Calculated properties

Task: estimate the DFT (LDA) result for NbSTe (space group R3m, rhombohedral).
Answer: V/N 21.5 Å³/atom

Task: estimate the MACE-MPA-0 (machine-learned potential) result for hcp Pt ((0001) biaxial strain, ε = +1.5%).
Answer: V/N 16.1 Å³/atom
As measured, unstrained Pt (Fm-3m) has a volume of 15.08 Å³/atom (diffraction).

Q: What does PET-OMat-S (machine-learned potential) give for Ga6NP5 (space group C222, orthorhombic) ((001) biaxial strain, ε = -1.2%)?
A: The V/N is 18.8 Å³/atom.

Task: estimate the DFT-PBE result for Na4B2O5 (space group C2/c, monoclinic).
Answer: V/N 11.8 Å³/atom
Experimentally, it has a volume of 11.42 Å³/atom (diffraction).

Q: What does PET-OMat-S (machine-learned potential) give for LiFeNbO4 (space group Imma) (-1.2% uniaxial strain along [100])?
A: The V/N is 12.0 Å³/atom.

Task: estimate the PBE+U result for Lu3Sb3V2O14 (space group C2, monoclinic).
Answer: V/N 12.3 Å³/atom

Q: What does PBE+D3(BJ) give for Hf2ZrS2Se4 (space group Cm, monoclinic) (at 8 GPa)?
A: The V/N is 20.3 Å³/atom.

Q: What does PET-OMAD-S+D3(BJ) (machine-learned potential) give for Mo2SSe2Te (space group Cm, monoclinic) (-1.2% uniaxial strain parallel to [001])?
A: The V/N is 18.9 Å³/atom.

Task: estimate the vdW-DF-C09 result for WAsI (space group Pm, monoclinic) ((001) biaxial strain, ε = -3%).
Answer: V/N 21.9 Å³/atom

Task: estimate the DFT-PBEsol result for SiSn (space group R-3m, rhombohedral) ((11-20) biaxial strain, ε = +2%).
Answer: V/N 27.7 Å³/atom

Q: What does rVV10 give for ScPbPBr2 (space group P-6m2, hexagonal) (at 4.5 GPa)?
A: The V/N is 30.9 Å³/atom.

Q: What does PET-OMAD-S (machine-learned potential) give for delta-TiN ((110) biaxial strain, ε = +1%)?
A: The V/N is 9.4 Å³/atom.
In the lab, unstrained TiN (Fm-3m) shows a volume of 9.49 Å³/atom (diffraction).

Q: What does MACE-MPA-0 (machine-learned potential) give for InGaAl2O6 (space group Cm, monoclinic) ((010) biaxial strain, ε = +3%)?
A: The V/N is 11.7 Å³/atom.

Task: estimate the DFT-PBE result for Zr2CN (space group R-3m, rhombohedral).
Answer: V/N 12.6 Å³/atom

Q: What does rev-vdW-DF2 give for ReNbTe4 (space group P-6m2, hexagonal) (at 4 GPa)?
A: The V/N is 23.9 Å³/atom.

Q: What does PET-OMat-S (machine-learned potential) give for Sr4SSe3 (space group R-3m, rhombohedral) (-1% uniaxial strain parallel to [11-20])?
A: The V/N is 30.3 Å³/atom.